DFT results

crystal  symmetry  case  method  remark  static dielectric constant  experiment
Mg$_2$Zn$_3$S$_4$Se  No. 119  -  r²SCAN  -  7.8  -
Be$_3$Zn$_2$O$_5$  No. 160  -  r²SCAN  -  9.3  -
hexagonal La2O3  P-3m1  +1.5% uniaxial strain along [1-100], other dimensions held  GGA-PBEsol  -  28.9  unstrained La2O3 (hexagonal, P-3m1): static permittivity 30
Pb3CaTe4  Cmmm  -  GGA-PBEsol  doubtful  76.8  -
Na$_2$YBiO$_4$  No. 10  at 7.5 gigapascals  GGA-PBEsol  -  25.2  -
LiTlS  P3m1  +2.25% shear strain between [0001] and [1-100]  GGA-PBEsol  -  15.4  -
MgCdZn$_2$Se$_4$  No. 156  -  GGA-PBEsol  doubtful  9.7  -
BeZnTeS  No. 6  -  GGA-PBEsol  doubtful  9.8  -
Rb$_2$CdZnF$_6$  No. 225  -  GAM  -  9.2  -
Cs$_2$PdH$_6$  No. 225  at 3 gigapascals  GGA-PBEsol  -  5.3  -
CsNaNb$_2$O$_6$  No. 6  -  r²SCAN  -  31.8  -
gamma-Ge$_3$N$_4$  -  at 10 gigapascals  r2SCAN+D3(BJ)  -  13.7  Ge3N4 (phase not stated): static permittivity 6.5 (film)
RbNaLi$_2$S$_2$  No. 99  -  GGA-PBEsol  -  8.6  -
M'-type LuTaO$_4$  -  ε$_{biax}$ = +1.2% in the (100) plane  GGA-PBEsol  -  19.6  unstrained LuTaO4 (M'-type fergusonite, P2/a, P2/c): static permittivity 16.2 (ceramic, 300 K, infrared reflectivity fit)
Sc$_2$S$_2$O$_6$ClF  No. 6  -  r²SCAN  -  8.1  -
Li$_2$Zn$_2$AsP  No. 8  -  r²SCAN  -  19.9  -
Na$_2$SiS$_3$  No. 36  keeping the Ag$_2$SiS$_3$ lattice  r²SCAN  -  5.5  -
Cs$_2$AgBiCl$_6$ double perovskite  No. 225  -2.4% equibiaxial strain in (001), other strain components zero  r2SCAN+D3(BJ)-ATM  -  9.6  -
zincblende ZnTe  -  shear strain of +4.5% between the [001] and [110] directions  r2SCAN+D3(BJ)-ATM  -  10.4  unstrained ZnTe (cubic, F-43m): static permittivity 10.4 (300 K)
Sr$_2$TiZrO$_6$  No. 12  -  GGA-PBEsol  -  80.0  -
MgAg2GeS4  I-42m  -  GGA-PBEsol  doubtful  9.4  -
Be$_3$Zn$_5$S$_5$Se$_3$  No. 156  -  r²SCAN  -  8.7  -
Be$_2$SbN$_3$  No. 36  at 10 gigapascals  r2SCAN+D3(BJ)  -  10.7  -
Ca2MgO3  Immm  at 4.5 GPa  r²SCAN  doubtful: two programs disagree under PBEsol  26.9  -
TaNb3N4O4  P1  -  r²SCAN  -  28.7  -
YIn$_2$AlN$_4$  No. 82  -  GGA-PBEsol  -  11.9  -
Mg$_3$InGaO$_6$  No. 160  -  GGA-PBEsol  -  9.1  -
SrPb$_4$S$_5$  No. 71  -  GGA-PBEsol  doubtful  77.6  -
beta-HfMo2O8  C2/c  -1% biaxial strain in the (001) plane  GGA-PBEsol  -  12.7  -
K$_3$Sc$_3$TeSe$_5$  No. 8  -  r²SCAN  -  13.9  -
Fr2Ga2P2O  C2/m  -  r2SCAN+D3(BJ)  -  11.1  -
Lu$_2$C$_3$N$_6$  No. 155  ε$_{biax}$ = +1.5% in the (10$\bar{1}$0) plane  r²SCAN  -  8.8  -